Computed values

- tetragonal Fe1 Mg6 O8 V1 (P4/mmm), neutral vanadium-on-Mg antisite defect (site 1 of 3), 32-atom cell: v2-sregTM (remark: doubtful: the run may have ended in a false, metastable or unconverged electronic or spin state) mean density of states in a window of roughly ±0.4 eV centred on EF 0.296 states/eV per atom, spin polarization near the Fermi level 2.21 %, net spin magnetisation per cell 14.66 μB, maximum atom-resolved spin moment 3.346 μB
- trigonal Co1 Ni2 Pt1 Si5 (P3m1), (11-20) slab, 5.6 Å film: DFT-r2SCAN work function φ 4.8 eV
- tetragonal Hg3 S1 Te2 (I-4m2), (100) slab, 8.9 Å film: DFT-HSE06 calculated band gap 1.1 eV
- cubic La1 Pt4 Zn1 (F-43m), Ag dopant on a Pt site (Ag_Pt), 1 in 16: DFT-HSE06 (remark: doubtful: this method may have relaxed the cell to another structure than the given one) mean density of states in a window of roughly ±0.4 eV centred on EF 0.278 states/eV per atom
- Ti3Se4 (P63/m), N substituting for Se (6-fold site), 1 in 16: DFT-HSE06 ΔE_sub 0.8 eV
- monoclinic H1 O1 Se1 Y1 (P2₁/m): DFT-HSE06 calculated Eg^dir 3.778 eV
- LiMgPdSn-type TiFeCoSn: DFT (LDA) mean density of states in a window of roughly ±0.2 eV centred on EF 0.602 states/eV per atom, mean Fermi speed 2.131 10⁵ m/s, spin polarization near the Fermi level 82.47 %, maximum atom-resolved spin moment 0.690 μB
- GaAl2N3 (P31m), (10-10) surface, 9.4 Å film: sX-LDA calculated band gap 3.4 eV; vs experimental value: GaAl2N3 (alloy, P63mc): band gap = 4.87 eV (film, optical transmittance and reflectance)